Computed values

* orthorhombic CoZnCs2O4 (Fddd, no. 70): r²SCAN+U shifted to the HSE06 gap refractive index at long wavelengths 1.83, electronic permittivity 3.35, refractive index at 589 nm 1.91, birefringence at long wavelengths 0.203, birefringence at 589 nm 0.264, Abbe number 11
* tetragonal NbKCs2Te4 (I-42m, no. 121): r²SCAN with spin–orbit coupling r2SCAN gap with the coupling 1.26 eV
* monoclinic Zn3Ni2Ca2 (C2/m, no. 12): r²SCAN width of hyperbolic range 0.00 eV, mean interband ε2 from 800 to 2500 nm 36
* Sc3HfC2Se2 (P3m1): r²SCAN band centre from the Fermi level (filled shells, Se 4p) -4.22 eV
* Ba2Pt8P (Amm2): r²SCAN electrons per atom (filled shells, Ba 5p) 6.0, band centre from the Fermi level (filled shells, Ba 5p) -12.65 eV, electrons per atom (filled shells, Pt 5d) 9.0, band centre from the Fermi level (filled shells, Pt 5d) -3.06 eV, electrons per atom (filled shells, P 3p) 3.5, band centre from the Fermi level (filled shells, P 3p) -5.51 eV
* tetragonal GaCuAg2S4 (I-4, no. 82): r²SCAN formation energy -0.34 eV per atom
* tetragonal Zn2AuPt (P4/mmm, no. 123): r²SCAN absorption of a small sphere in water (400 to 700 nm) 23 μm²/μm³, absorption of a small sphere in water (700 to 1350 nm) 2.8 μm²/μm³
* tetragonal LaPoCl (P4/nmm, no. 129): r²SCAN+rVV10 mean electron effective mass 0.46 electron masses
* tetragonal Rh3CoTi4 (P4/mmm, no. 123): r²SCAN with spin–orbit coupling orbital moments (spins along c, Co) 0.042 μB, orbital moments (spins along a, Co) 0.041 μB
* orthorhombic aluminium oxide (Pnnm, no. 58): r²SCAN volume 13.3 Å³ per atom [experiment: Al2O3 (R-3c): volume 8.50 Å³/atom (diffraction)]
* cubic HgGd (Pm-3m, no. 221): r²SCAN bulk modulus 68 GPa
* tetragonal In2CuPtLa (P4/nmm, no. 129): r²SCAN reflectance (450 nm) 37 %, reflectance (550 nm) 57 %, reflectance (633 nm) 58 %, reflectance (650 nm) 59 %
* monoclinic La2CaSrSe4 (P2/m, no. 10): r²SCAN+rVV10 mean Bader basin volume (Sr) 18.7 Å³, mean Bader basin volume (Ca) 14.3 Å³, mean Bader basin volume (La) 23.7 Å³, mean Bader basin volume (Se) 35.8 Å³
* Rb4RhO4 (I4/m): r²SCAN energy above hull 0.0 meV/atom, cohesive energy 3.47 eV/atom, density 4.49 g/cm³
* trigonal Be2AcNaH8 (P-3, no. 147): r²SCAN field gradient Vzz (Be) 0.45 ×10²¹ V/m², field gradient's asymmetry (Be) 0.00, quadrupole coupling size (Be) 0.579 MHz, highest NQR line (Be) 0.290 MHz
* orthorhombic Ta2Ag2O3F6 (P212121, no. 19): r²SCAN mean Bader charge (Ag) 0.84 e, mean Bader charge (Ta) 3.16 e, mean Bader charge (O) -1.21 e, mean Bader charge (F) -0.73 e
* orthorhombic NbHfSc14 (Amm2, no. 38): r²SCAN nearest neighbours (Sc–Nb) 3.11 Å, nearest neighbours (Sc–Hf) 3.14 Å, nearest neighbours (Sc–Sc) 3.14 Å
* TaNb3S6 (P6322): r²SCAN formation energy -1.28 eV per atom
* Sc4HfAl5 (P4/mmm): r²SCAN electrons per atom (filled shells, Sc 3d) 1.9, band centre from the Fermi level (filled shells, Sc 3d) -1.63 eV, electrons per atom (filled shells, Hf 5d) 3.2, band centre from the Fermi level (filled shells, Hf 5d) -2.06 eV, electrons per atom (filled shells, Al 3p) 2.4, band centre from the Fermi level (filled shells, Al 3p) -2.61 eV
* tetragonal TiBa2Se2S2 (I4/mmm, no. 139): GW (G0W0@HSE06) calculated least direct gap 0.81 eV, quasiparticle weight at valence top 0.75, quasiparticle weight at conduction bottom 0.72
* monoclinic AlInZn (Pm, no. 6): r²SCAN reflectance (450 nm) 80 %, reflectance (550 nm) 79 %, reflectance (633 nm) 77 %, reflectance (650 nm) 77 %
* hexagonal Pt2Zr6P (P-62m, no. 189): r²SCAN volume 19.8 Å³ per atom
* Sc2CoNi (P4/mmm): r²SCAN volume 15.6 Å³ per atom
* orthorhombic Pa2AgCeO8 (F222, no. 22): r²SCAN electrons per atom (filled shells, Pa 6d) 1.5, band centre from the valence band top (filled shells, Pa 6d) -4.19 eV, electrons per atom (filled shells, Pa 5f) 1.4, band centre from the valence band top (filled shells, Pa 5f) -2.59 eV, electrons per atom (filled shells, O 2p) 4.6, band centre from the valence band top (filled shells, O 2p) -2.94 eV
* monoclinic FeY3Se (P21/m, no. 11): r²SCAN (remark: metallic, and in good metals electrons carry most of the heat) bulk over shear modulus 1.91, longitudinal sound speed 4.16 km/s, transverse sound speed 2.31 km/s, mean sound speed 2.57 km/s, Debye temperature 262 K, minimum lattice thermal conductivity 0.57 W/(m K)
* hexagonal In3PdMg3Ge2 (P-62m, no. 189): r²SCAN interband ε2 (3 eV) 21, interband ε2 (5 eV) 5.2
* tetragonal PtIr2Fe (I-4m2, no. 119): r²SCAN calculated band gap 0.00 eV
* Ca2CuTaO6 (P21/m): r²SCAN resistivity times mean free path along worst axis 887 ×10⁻¹⁶ Ω m²
* (NH4)2ReI6 (P4/mnc): r²SCAN+rVV10 distance to the next valence band of its spin 0.15 eV
* Cs3Sc3SnS8 (R-3m): r²SCAN+rVV10 hole mass (in the ab plane) 0.62 m_e, hole mass (along c) 9.6 m_e
* CuTiS2 (R3m): r²SCAN quadrupole coupling size (Ti) 13.5 MHz, highest NQR line (Ti) 2.88 MHz
* orthorhombic ZnRhSc3 (Cmcm, no. 63): r²SCAN states at the Fermi level 0.70 per eV per atom